Simulation summary

* Si5Ge3 in P-43m: PBE bulk elastic modulus 78 GPa
* Be3ZnSSe3 in R3m: MACE-MPA-0+D3(BJ) (machine-learned potential) bulk elastic modulus 88 GPa
* NaAgSc2TeSe3 in Pmmm: PET-MAD-S 1.6 (machine-learned potential) bulk elastic modulus 79 GPa
* HfTi2N3 in P-3m1: PBEsol bulk elastic modulus 286 GPa
* MgCdInGa3O8 in R3m: PBEsol bulk elastic modulus 161 GPa
* NaAg3Ta2Sb2O12 in R3: SevenNet-0 (machine-learned potential) bulk elastic modulus 169 GPa
* CuAu-ordered GaAs0.5P0.5: GFN1-xTB (tight binding) bulk elastic modulus 63 GPa
* Sn3Ge5 in P-43m: GFN1-xTB (tight binding) bulk elastic modulus 67 GPa
* CoCu in P-6m2: PBEsol bulk elastic modulus 197 GPa
* AlF3 (aluminum fluoride) in R-3m: PBEsol bulk elastic modulus 132 GPa; vs lab value: AlF3 (R-3c): bulk modulus = 53.06 GPa (powder, 295 K, diamond-anvil X-ray diffraction)
* ordered Mg0.4Zn0.6O in I-4m2: PBEsol bulk elastic modulus 135 GPa
* Ge3As4 in P-43m: PBE bulk elastic modulus 48 GPa